B19 TiPd
functional: LDA
lattice constant a: 4.483 Å
lattice constant b: 2.724 Å
lattice constant c: 4.798 Å
measured: a = 4.56 Å (powder, X-ray diffraction, on the paper's own axes)

Heusler Ni2TiSn
functional: BEEF-vdW
lattice constant a: 6.147 Å
measured: a = 6.095 Å (full-Heusler cubic, powder)

RuSe2 [Pa-3, no. 205]
functional: r2SCAN-L
lattice constant a: 6.008 Å
measured: a = 5.921 Å (pyrite)

defect stannite HgIn2Te4
functional: LDA
lattice constant a: 6.107 Å
lattice constant c: 12.384 Å
measured: a = 6.186, c = 12.37 Å (defect stannite)